{"compound": "Ta", "space_group": "Im-3m", "method": "r2SCAN meta-GGA", "volume [Å³/atom]": 18, "measured": "volume = 18.01 Å³/atom (diffraction)"}
{"compound": "trigonal Li14MnCoO9", "space_group": "P3", "method": "PBE+U", "volume [Å³/atom]": 9}
{"compound": "rhombohedral ordered AlIn0.5Ga0.5O3", "space_group": "R3", "system": "-1% biaxial strain in the (0001) plane", "method": "SevenNet-0 (machine-learned potential)", "volume [Å³/atom]": 10}
{"compound": "SiSn", "space_group": "R3m", "method": "GFN1-xTB (tight binding)", "volume [Å³/atom]": 27}
{"compound": "zinc blende aluminum phosphide", "space_group": "F-43m", "system": "-0.8% biaxial strain in the (001) plane", "method": "PET-OMat-S (machine-learned potential)", "volume [Å³/atom]": 21}
{"compound": "orthorhombic AlB3N4", "space_group": "Imm2", "method": "r2SCAN+D3(BJ)", "volume [Å³/atom]": 10}
{"compound": "Hf2ZrMoO8", "space_group": "Pmm2", "method": "DFT (PBE)", "volume [Å³/atom]": 11}
{"compound": "PtAu7", "space_group": "Fm-3m", "method": "DFT-LDA", "volume [Å³/atom]": 17}
{"compound": "scheelite strontium tungstate", "space_group": "I41/a", "system": "at 10 GPa", "method": "MACE-MPA-0 (machine-learned potential)", "volume [Å³/atom]": 14}
{"compound": "orthorhombic AlBN2", "space_group": "Pmc21", "system": "+2% uniaxial strain along [100]", "method": "CHGNet 0.3.0+D3(BJ) (machine-learned potential)", "volume [Å³/atom]": 8}
{"compound": "SrTi2SnS6", "space_group": "P4/mmm", "system": "at 6 GPa", "method": "vdW-DF", "volume [Å³/atom]": 21}
{"compound": "monoclinic ordered Mg0.5Zn0.5O", "space_group": "Cm", "system": "at 12 GPa", "method": "DFT-LDA", "volume [Å³/atom]": 11}
{"compound": "demicheleite-(Br) (bismuth sulfobromide)", "system": "+2.4% uniaxial strain along [001]", "method": "PET-OMAD-S+D3(BJ) (machine-learned potential)", "volume [Å³/atom]": 25, "measured": "unstrained BiSBr (Pnma): volume = 26.00 Å³/atom (diffraction)"}
{"compound": "orthorhombic SrZrO3 (strontium zirconate)", "space_group": "Imma", "system": "-0.8% biaxial strain in the (001) plane", "method": "PET-OMat-S+D3(BJ) (machine-learned potential)", "volume [Å³/atom]": 14, "measured": "unstrained SrZrO3 (Pnma): volume = 13.79 Å³/atom (diffraction)"}
{"compound": "β-CoGa", "system": "+0.8% uniaxial strain along [111]", "method": "DFT (PBE)", "volume [Å³/atom]": 12, "measured": "unstrained CoGa (Pm-3m): volume = 11.98 Å³/atom (diffraction)"}
{"compound": "orthorhombic ordered Zr0.5Ti0.5MoSi2", "space_group": "Pmm2", "method": "optB88-vdW", "volume [Å³/atom]": 16}